Compound & Space group & System & Functional & Theoretical smallest direct gap [eV] & experiment \\
\hline
Al3AsSb2 & Imm2, orthorhombic & - & revPBE & 1.101 & - \\
Zn5S2Se2Te & I-4m2 & +3% uniaxial strain along [001] & WC & 0.892 & - \\
alpha-Li3N & - & - & GGA-PBEsol & 1.288 & - \\
K2SbNbO6 & Pm, monoclinic & - & r²SCAN+rVV10 & 2.178 & - \\
AlGa2N3 & Imm2 & - & GGA-PBEsol & 2.413 & AlGa2N3 (alloy, P63mc): band gap 4.09 eV (film, photoluminescence peak) \\
NaLiNb2O6 & R3, rhombohedral & - & GGA-PBE & 3.272 & - \\
TiGeO4 & Cmmm, orthorhombic & -1% biaxial strain in the (100) plane & B3LYP & 3.114 & - \\
MgZnSn4O10 & Amm2, orthorhombic & -1% biaxial strain in the (001) plane & r2SCAN meta-GGA & 2.204 & - \\